First-principles data

| crystal | space group | case | lab value | method | remark | result |
|---|---|---|---|---|---|---|
| Ba2Ag2ZnO2Se2 | I4/mmm | - | - | PBEsol | - | elastic constant C13 48.79 GPa; elastic constant C33 80.77 GPa; elastic constant C44 39.76 GPa; Poisson's ratio (Hill average) 0.284; longitudinal speed of sound in a polycrystal 4.094 km/s; transverse speed of sound in a polycrystal 2.249 km/s |
| Cu3Au-type VPt3 | - | - | VPt3 (I4/mmm): formation enthalpy -110 kJ/mol (direct synthesis calorimetry at 1473 K) | LDA | - | formation energy -0.4 eV/atom |
| Cr3Au5 | Cmmm | at 6 GPa | - | HISS | not the ground state | calculated band gap 0.0 eV |
| HgMgSe2 | Cmc21 | fixed CdMgSe2 cell | - | HSE06 | - | calculated smallest direct gap 1.251 eV |
| Pt2PdNi3 | P3m1 | - | - | PBEsol | - | transverse speed of sound in a polycrystal 2.567 km/s; elastic Debye temperature 364.6 K |
| MgZnLa2In2 | C2/m | - | - | PET-OMat-S (machine-learned potential) | - | volume 28 Å³/atom |
| MgBeZn2O4 | I-42m | - | - | PBEsol | - | electron effective mass 0.29 m_e |
| Cs5LiSbAs | R3m | - | - | PBEsol | - | electron effective mass 0.18 m_e |
| Ni2BrCl3 | P1 | P1 order with 36% unlike pairs | - | MS1 | doubtful: it includes the strain energy of another functional's geometry | energy relative to the P1 order with 50% unlike pairs -0.818 meV/atom |
| Hf2Co3Ni4 | C2/m | - | - | SevenNet-l3i5 (machine-learned potential) | - | volume 13 Å³/atom |
| Hf3Pt4 | I4/mmm | - | - | PBEsol | - | density of states within about 0.2 eV of the Fermi level 0.645 states/eV per atom |
| C51H33Cl3O4S4 | P1 | at 2 GPa | C51H33Cl3O4S4 (P1) at ambient pressure: volume 11.00 Å³/atom (150 K, diffraction) | HSE06+D3(BJ) | doubtful: the cell isn't fully relaxed | volume 10 Å³/atom |
| La2FeTe | R-3m | - | - | PBEsol | - | density of states within about 0.2 eV of the Fermi level 1.570 states/eV per atom; mean Fermi velocity 2.027 10⁵ m/s; spin polarisation near the Fermi level -64.98 %; elastic constant C11 75.86 GPa; elastic constant C12 34.12 GPa; elastic constant C13 35.35 GPa |
| WS3 (tungsten(VI) sulfide) | Pm-3m | - | - | r2SCAN | - | volume 25 Å³/atom |
| SnGe4Se5 | C2/m | - | - | r2SCAN | - | formation energy -0.2 eV/atom |
| Si4CSn2Ge | P1 | - | - | r2SCAN | - | volume 20 Å³/atom |
| CaH2S2 | P-3m1 | fixed SrH2S2 cell | - | r²SCAN+rVV10 | - | bulk modulus 10 GPa |
| WS2 (tungsten(IV) sulfide) | R-3m | - | WS2 (R3m): volume 17.74 Å³/atom (diffraction) | rev-vdW-DF2 | - | volume 18 Å³/atom |
| β-zirconium monosilicide | - | -1% axial strain in the [001] direction | - | r2SCAN | - | density of states within about 0.2 eV of the Fermi level 0.252 states/eV per atom; mean Fermi velocity 5.166 10⁵ m/s; energy relative to the unstrained cell 1.075 meV/atom; uniaxial stress, positive in tension -2.040 GPa |
| Cu3IrCd8 | Pm-3m | fixed Cu3IrIn8 cell | - | HSE06 | - | calculated band gap 0.0 eV |
| Ca3InNSb2 | Immm | - | - | PBEsol | - | density of states within about 0.2 eV of the Fermi level 0.119 states/eV per atom |
| Rb2Ag2HfTe4 | C2/m | (001)-plane biaxial strain: -1% | - | PET-OMat-S (machine-learned potential) | - | volume 32 Å³/atom |
| CrCoNi6 | I4/mmm | - | - | r2SCAN | - | density of states within about 0.4 eV of the Fermi level 1.159 states/eV per atom; spin polarisation near the Fermi level -54.53 %; largest spin moment on one atom 3.027 μB |
| ScMn2Ga4 | I4/mmm | - | - | r2SCAN | - | volume 16 Å³/atom |